DFT results

* CsRb3Mg2Sn2 in Pm: HSE06 calculated E_g 0.49 eV
* NaPdCl4 in P2_1/c: HSE06 calculated E_g 1.99 eV
* CsHgF6 in C2/m: HSE06 calculated E_g 1.63 eV
* Na3Ac2BiS6 in C2/m: HSE06 calculated E_g 3.59 eV
* Ba2InAsO in P2_1/m: HSE06 calculated E_g 1.01 eV
* Sr2NiCoO6 in I4/mmm: HSE06 calculated E_g 0.00 eV
* Rb3Hg2ZnF9 in P-3m1: HSE06 calculated E_g 3.17 eV
* LiCrV(PO4)2F2 in P1: HSE06 calculated E_g 2.51 eV
* Si2Se3S in Cm: HSE06 calculated E_g 2.90 eV
* Rb2IrCl6 in Fm-3m: HSE06 calculated E_g 1.03 eV
* CuAlO2 in I-42d: HSE06 calculated E_g 1.55 eV
* antipolar orthorhombic HfO2: HSE06 calculated E_g 5.97 eV [lab value: HfO2 (P21/c): band gap = 5.9 eV]